Calculated properties

CaS3 in Pmm2, orthorhombic
functional: PBE+D3(BJ)
E_f: -1.0 eV/atom

cubic AlLaO3 in Pm-3m, cubic, (111)-plane biaxial strain: +2%
functional: GW (G0W0@PBEsol)
theoretical Eg^dir: 4.829 eV
expt.: unstrained AlLaO3 (R-3c): band gap = 5.6 eV (single crystal, optical measurement)